{"formula": "ScZrSi₂Bi₂", "sg": "P4mm", "xc": "hybrid DFT (HSE06)", "elastic constant C33 [GPa]": 139.2, "elastic constant C44 [GPa]": 71.52, "Poisson's ratio (Hill average)": 0.200, "longitudinal speed of sound in a polycrystal [km/s]": 4.669, "transverse speed of sound in a polycrystal [km/s]": 2.860, "elastic Debye temperature [K]": 337.6}
{"formula": "ordered Sc₀.₅Al₀.₅YN₂", "sg": "R3̄m", "xc": "DFT (PBEsol)", "elastic constant C33 [GPa]": 396.9, "elastic constant C44 [GPa]": 119.9, "Poisson's ratio (Hill average)": 0.250, "longitudinal speed of sound in a polycrystal [km/s]": 8.094, "transverse speed of sound in a polycrystal [km/s]": 4.672, "elastic Debye temperature [K]": 674.4}
{"formula": "Ge₂Bi₂S₅", "sg": "P3̄m1", "xc": "rVV10", "elastic constant C33 [GPa]": 54.41, "elastic constant C44 [GPa]": 25.87, "Poisson's ratio (Hill average)": 0.242}
{"formula": "BaCa₂Bi₂", "sg": "P3̄m1", "xc": "DFT (r2SCAN)", "elastic constant C33 [GPa]": 40.21, "elastic constant C44 [GPa]": 22.87, "highest zone-centre vibration of the computed cell [cm⁻¹]": 172.8, "Poisson's ratio (Hill average)": 0.253, "longitudinal speed of sound in a polycrystal [km/s]": 3.171, "transverse speed of sound in a polycrystal [km/s]": 1.825}
{"formula": "ZrAsP", "sg": "P4/nmm", "xc": "DFT (PBEsol)", "elastic constant C33 [GPa]": 255.8, "elastic constant C44 [GPa]": 31.48, "Drude plasma energy (mean over directions) [eV]": 4.804, "Drude plasma energy (in the basal plane) [eV]": 5.620, "Drude plasma energy (along c) [eV]": 2.466, "resistivity times mean free path, ρλ (mean over directions) [10⁻¹⁶ Ω m²]": 14.19}
{"formula": "Ti2S3Te", "sg": "P3m1", "xc": "r2SCAN+rVV10", "elastic constant C33 [GPa]": 39.03, "elastic constant C44 [GPa]": 5.98, "Poisson's ratio (Hill average)": 0.275}
{"formula": "Hf₂TiC₃", "sg": "I4/mmm", "xc": "DFT (PBEsol)", "elastic constant C33 [GPa]": 549.0, "elastic constant C44 [GPa]": 166.4, "Poisson's ratio (Hill average)": 0.205, "longitudinal speed of sound in a polycrystal [km/s]": 6.886, "transverse speed of sound in a polycrystal [km/s]": 4.193, "elastic Debye temperature [K]": 610.5}
{"formula": "Zr₈MgAl", "sg": "P4/m", "xc": "DFT (PBEsol)", "elastic constant C33 [GPa]": 113.0, "elastic constant C44 [GPa]": 59.36, "Poisson's ratio (Hill average)": 0.311, "longitudinal speed of sound in a polycrystal [km/s]": 4.872, "transverse speed of sound in a polycrystal [km/s]": 2.550, "elastic Debye temperature [K]": 305.5}
{"formula": "Ni5GaAs", "sg": "P4/mmm", "xc": "DFT (PBEsol)", "elastic constant C33 [GPa]": 272.7, "elastic constant C44 [GPa]": 112.6, "Poisson's ratio (Hill average)": 0.309, "longitudinal speed of sound in a polycrystal [km/s]": 5.922, "transverse speed of sound in a polycrystal [km/s]": 3.114, "elastic Debye temperature [K]": 455.5}
{"formula": "Ca₃GaN₃", "sg": "P4/mmm", "xc": "DFT (PBEsol)", "elastic constant C33 [GPa]": 152.6, "elastic constant C44 [GPa]": 36.79, "Poisson's ratio (Hill average)": 0.256, "longitudinal speed of sound in a polycrystal [km/s]": 6.316, "transverse speed of sound in a polycrystal [km/s]": 3.617, "elastic Debye temperature [K]": 476.9}
{"formula": "Sc₃Pt₂Sn₃", "sg": "P6̄2m", "xc": "DFT (PBEsol)", "elastic constant C33 [GPa]": 123.5, "elastic constant C44 [GPa]": 64.11, "Poisson's ratio (Hill average)": 0.295, "longitudinal speed of sound in a polycrystal [km/s]": 4.329, "transverse speed of sound in a polycrystal [km/s]": 2.335, "elastic Debye temperature [K]": 286.4}
{"formula": "Ti₄AlAsN₂", "sg": "P6̄m2", "xc": "DFT (PBEsol)", "elastic constant C33 [GPa]": 316.5, "elastic constant C44 [GPa]": 145.1, "Poisson's ratio (Hill average)": 0.233, "longitudinal speed of sound in a polycrystal [km/s]": 7.829, "transverse speed of sound in a polycrystal [km/s]": 4.619, "elastic Debye temperature [K]": 652.4}
{"formula": "Zr₃Ti₃Al₂Si", "sg": "P6̄2m", "xc": "DFT (PBEsol)", "elastic constant C33 [GPa]": 133.2, "elastic constant C44 [GPa]": 80.08, "Poisson's ratio (Hill average)": 0.310, "longitudinal speed of sound in a polycrystal [km/s]": 6.184, "transverse speed of sound in a polycrystal [km/s]": 3.244, "elastic Debye temperature [K]": 410.6}
{"formula": "Ta₂ZrCN₂", "sg": "P3m1", "xc": "DFT (PBEsol)", "elastic constant C33 [GPa]": 471.1, "elastic constant C44 [GPa]": 227.7, "Poisson's ratio (Hill average)": 0.271, "longitudinal speed of sound in a polycrystal [km/s]": 6.627, "transverse speed of sound in a polycrystal [km/s]": 3.716, "elastic Debye temperature [K]": 552.0}
{"formula": "TlGaCl₆", "sg": "R3̄", "xc": "DFT (PBEsol)", "elastic constant C33 [GPa]": 62.64, "elastic constant C44 [GPa]": 21.60, "highest zone-centre vibration of the computed cell [cm⁻¹]": 288.2, "Poisson's ratio (Hill average)": 0.253, "longitudinal speed of sound in a polycrystal [km/s]": 3.403, "transverse speed of sound in a polycrystal [km/s]": 1.958}
{"formula": "LaRhAsF", "sg": "P4/nmm", "xc": "DFT (PBEsol)", "elastic constant C33 [GPa]": 158.1, "elastic constant C44 [GPa]": 72.77, "Poisson's ratio (Hill average)": 0.273, "longitudinal speed of sound in a polycrystal [km/s]": 5.110, "transverse speed of sound in a polycrystal [km/s]": 2.855, "elastic Debye temperature [K]": 366.1}
{"formula": "ordered KLaS₀.₅Se₁.₅", "sg": "P3m1", "xc": "DFT (PBEsol)", "elastic constant C33 [GPa]": 53.55, "elastic constant C44 [GPa]": 17.78, "Poisson's ratio (Hill average)": 0.260, "longitudinal speed of sound in a polycrystal [km/s]": 3.837, "transverse speed of sound in a polycrystal [km/s]": 2.185, "elastic Debye temperature [K]": 231.3}
{"formula": "Sr₂NiZnN", "sg": "P4/mmm", "xc": "DFT (PBEsol)", "elastic constant C33 [GPa]": 218.3, "elastic constant C44 [GPa]": 29.97, "Drude plasma energy (mean over directions) [eV]": 4.564, "Drude plasma energy (in the basal plane) [eV]": 3.489, "Drude plasma energy (along c) [eV]": 6.176, "resistivity times mean free path, ρλ (mean over directions) [10⁻¹⁶ Ω m²]": 12.14}
{"formula": "YVB4", "sg": "P6/mmm", "xc": "DFT (r2SCAN)", "elastic constant C33 [GPa]": 421.0, "elastic constant C44 [GPa]": 219.9, "Poisson's ratio (Hill average)": 0.121, "longitudinal speed of sound in a polycrystal [km/s]": 9.902, "transverse speed of sound in a polycrystal [km/s]": 6.504, "elastic Debye temperature [K]": 995.6}
{"formula": "InGeTe₃", "sg": "R3̄", "xc": "HSE06+D3(BJ)", "elastic constant C33 [GPa]": 43.14, "elastic constant C44 [GPa]": 13.04, "Poisson's ratio (Hill average)": 0.259}
{"formula": "LuNiSiN", "sg": "P4/nmm", "xc": "DFT (PBEsol)", "elastic constant C33 [GPa]": 348.0, "elastic constant C44 [GPa]": 103.3, "Poisson's ratio (Hill average)": 0.298, "longitudinal speed of sound in a polycrystal [km/s]": 5.543, "transverse speed of sound in a polycrystal [km/s]": 2.973, "elastic Debye temperature [K]": 423.1}
{"formula": "SrPtSi₃", "sg": "I4mm", "xc": "DFT (r2SCAN)", "elastic constant C33 [GPa]": 189.2, "elastic constant C44 [GPa]": 67.94, "Poisson's ratio (Hill average)": 0.272, "longitudinal speed of sound in a polycrystal [km/s]": 5.278, "transverse speed of sound in a polycrystal [km/s]": 2.956, "elastic Debye temperature [K]": 370.2, "expt.": "Debye temperature 343 K (polycrystal, calorimetric, low-temperature heat capacity)"}
{"formula": "TiNb2N3", "sg": "P63mc", "xc": "DFT (PBEsol)", "elastic constant C33 [GPa]": 445.9, "elastic constant C44 [GPa]": 29.47, "Poisson's ratio (Hill average)": 0.430, "longitudinal speed of sound in a polycrystal [km/s]": 6.676, "transverse speed of sound in a polycrystal [km/s]": 2.346, "elastic Debye temperature [K]": 342.1}
{"formula": "Ti₆VMoC₄", "sg": "R3m", "xc": "DFT (PBEsol)", "elastic constant C33 [GPa]": 305.1, "elastic constant C44 [GPa]": 40.88, "Poisson's ratio (Hill average)": 0.360, "longitudinal speed of sound in a polycrystal [km/s]": 6.667, "transverse speed of sound in a polycrystal [km/s]": 3.115, "elastic Debye temperature [K]": 450.6}
{"formula": "SrRu₂Si₂", "sg": "I4/mmm", "xc": "HSE03", "elastic constant C33 [GPa]": 75.96, "elastic constant C44 [GPa]": 58.46, "Poisson's ratio (Hill average)": 0.156, "longitudinal speed of sound in a polycrystal [km/s]": 5.219, "transverse speed of sound in a polycrystal [km/s]": 3.333, "elastic Debye temperature [K]": 413.9}
{"formula": "ScRh₂PtB", "sg": "P4/mmm", "xc": "DFT (PBEsol)", "elastic constant C33 [GPa]": 439.2, "elastic constant C44 [GPa]": 63.35, "Poisson's ratio (Hill average)": 0.311, "longitudinal speed of sound in a polycrystal [km/s]": 5.602, "transverse speed of sound in a polycrystal [km/s]": 2.933, "elastic Debye temperature [K]": 406.8}
{"formula": "ScHfSnN", "sg": "P3̄m1", "xc": "DFT (PBEsol)", "elastic constant C33 [GPa]": 255.7, "elastic constant C44 [GPa]": 88.39, "Poisson's ratio (Hill average)": 0.241, "longitudinal speed of sound in a polycrystal [km/s]": 5.322, "transverse speed of sound in a polycrystal [km/s]": 3.110, "elastic Debye temperature [K]": 404.4}
{"formula": "Rb4LiI5", "sg": "R-3m", "xc": "DFT (PBEsol)", "elastic constant C33 [GPa]": 21.30, "elastic constant C44 [GPa]": 9.97, "Poisson's ratio (Hill average)": 0.356, "longitudinal speed of sound in a polycrystal [km/s]": 2.182, "transverse speed of sound in a polycrystal [km/s]": 1.032, "elastic Debye temperature [K]": 98.48}
{"formula": "HfAuZn₄", "sg": "P6/mmm", "xc": "DFT (PBEsol)", "elastic constant C33 [GPa]": 206.7, "elastic constant C44 [GPa]": 31.74, "Drude plasma energy (mean over directions) [eV]": 5.718, "Drude plasma energy (in the basal plane) [eV]": 5.114, "Drude plasma energy (along c) [eV]": 6.767, "resistivity times mean free path, ρλ (mean over directions) [10⁻¹⁶ Ω m²]": 11.41}
{"formula": "LaAu₄", "sg": "I4/mmm", "xc": "DFT (PBEsol)", "elastic constant C33 [GPa]": 154.9, "elastic constant C44 [GPa]": 15.82, "Drude plasma energy (mean over directions) [eV]": 5.296, "Drude plasma energy (in the basal plane) [eV]": 5.517, "Drude plasma energy (along c) [eV]": 4.823, "resistivity times mean free path, ρλ (mean over directions) [10⁻¹⁶ Ω m²]": 14.45}
{"formula": "W₂Ru₃Pt₃", "sg": "P6̄m2", "xc": "DFT (PBEsol)", "elastic constant C33 [GPa]": 629.3, "elastic constant C44 [GPa]": 158.6, "Poisson's ratio (Hill average)": 0.295, "longitudinal speed of sound in a polycrystal [km/s]": 5.483, "transverse speed of sound in a polycrystal [km/s]": 2.958, "elastic Debye temperature [K]": 404.3}
{"formula": "Nb₂SnSe₆", "sg": "P3̄m1", "xc": "rVV10", "elastic constant C33 [GPa]": 47.90, "elastic constant C44 [GPa]": 12.10, "Poisson's ratio (Hill average)": 0.258}